Simulation summary

* H-phase Ti2CS: B3LYP atomic volume 12.7 Å³ per atom; vs measured: volume = 12.49 Å³/atom (diffraction)
* antifluorite Rb2O: r²SCANh E_form -1.03 eV/atom; vs measured: formation enthalpy = -339 kJ/mol (298 K, Kubaschewski thermochemical tables)
* inverse Heusler Fe2CoSi (space group No. 216): PBE0 atomic volume 11.7 Å³ per atom
* orthorhombic Cs2AgVS4 (space group No. 70): PBE unit-cell parameter a 5.858 Å, unit cell dimension b 14.371 Å, lattice parameter c 24.885 Å; vs measured: a = 5.846, b = 13.943, c = 24.241 Å (diffraction, on the paper's own axes)
* BeSO4 (space group I-4): r2SCAN atomic volume 11.7 Å³ per atom; vs measured: volume = 11.59 Å³/atom (diffraction)
* α-Na2B4O7 (space group No. 2): PBE atomic volume 11.9 Å³ per atom; vs measured: volume = 11.34 Å³/atom (298 K, diffraction)
* trigonal MnBr2 (space group No. 164): r²SCAN+D4 (remark: in its own antiferromagnetic order) net magnetic moment μ 0.00 Bohr magnetons per atom
* tetragonal LuAu2 (space group No. 139): r2SCAN atomic volume 19.9 Å³ per atom
* β-NiAl: PBE shear modulus of a randomly oriented polycrystal 72.4 GPa, tensile modulus (isotropic) 189 GPa, orientation-averaged Poisson's ratio 0.304, c11 208 GPa, c12 137 GPa, c13 137 GPa; vs measured: shear modulus = 71.5 GPa (B2, 298 K), Young's modulus = 184 GPa (293 K), Poisson's ratio = 0.313 (polycrystal, 295 K), C11 = 212 GPa, C12 = 143 GPa (B2, single crystal, 298 K)
* tetragonal ordered Ba0.9Sr0.1TiO3 (space group No. 75): RPBE (remark: of the electrons alone, at long wavelengths) refractive index 2.32, linear birefringence 0.235
* orthorhombic NaBaP3O9 (space group No. 19), using the r²SCAN-relaxed structure: HSE06 with spin-orbit coupling calculated direct band gap 7.45 eV
* B2 TiOs: r²SCAN-L atomic volume 14.8 Å³ per atom; vs measured: volume = 14.61 Å³/atom (diffraction)
* alpha-SnO (space group No. 129): revPBE atomic volume 20.5 Å³ per atom; vs measured: volume = 18.13 Å³/atom (296 K, diffraction)
* hexagonal BaMnO3 (space group No. 186), based on the r²SCAN + U crystal structure: G0W0@r²SCAN calculated E_gap 3.92 eV
* Sr2YNbO6 (space group P21/c): B3LYP calculated E_gap 5.20 eV; vs measured: band gap = 3.9 eV (powder, diffuse reflectance)
* alamosite (PbSiO3): r²SCAN0 unit-cell parameter a 11.242 Å, unit cell dimension b 7.033 Å, lattice parameter c 12.983 Å, β 119.98 °; vs measured: a = 11.195, b = 7.037 Å (single crystal, single-crystal X-ray diffraction, on the paper's own axes)
* AlB2-type ZrB2: LDA unit-cell parameter a 3.133 Å, lattice parameter c 3.488 Å; vs measured: a = 3.165, c = 3.52 Å (diffraction)
* BaFeSi4O10 (space group P4/ncc): BEEF-vdW c33 91.2 GPa, c44 17.5 GPa, c66 39.2 GPa
* rock-salt RbI (space group No. 225): r²SCAN0 shear modulus of a randomly oriented polycrystal 5.58 GPa, tensile modulus (isotropic) 14.3 GPa, orientation-averaged Poisson's ratio 0.285, c11 27.7 GPa, c12 2.8 GPa, c13 2.8 GPa; vs measured: shear modulus = 5.03 GPa, Young's modulus = 13 GPa (polycrystal, 298 K), Poisson's ratio = 0.298 (rock salt, 300 K, Hill average of measured single-crystal constants, ultrasonic pulse), C11 = 25.6 GPa (single crystal, 298 K, adiabatic), C12 = 3.75 GPa (rock salt, single crystal)
* monoclinic Cs2ZnGe3S8 (space group No. 14): vdW-DF2 (remark: it relaxed far from the starting structure) atomic volume 30.3 Å³ per atom; vs measured: volume = 27.55 Å³/atom (293 K, diffraction)
* beta-MnS (space group F-43m): r²SCAN+D3 E_form -1.16 eV/atom; vs measured: formation enthalpy = -47.6 kcal/mol (β, sphalerite, 298 K)
* orthorhombic ZnSb (space group No. 61): LDA unit-cell parameter a 6.092 Å, unit cell dimension b 7.574 Å, lattice parameter c 7.970 Å; vs measured: a = 6.218, b = 7.741, c = 8.115 Å (diffraction, on the paper's own axes)
* rutile TiO2 (space group No. 136): B3LYP calculated direct band gap 3.66 eV; vs measured: smallest direct gap = 3.2 eV (rutile)
* LiFePO4 (space group Pnma): RPBE E_form -1.81 eV/atom; vs measured: formation enthalpy = -1616 kJ/mol (triphylite, 298 K)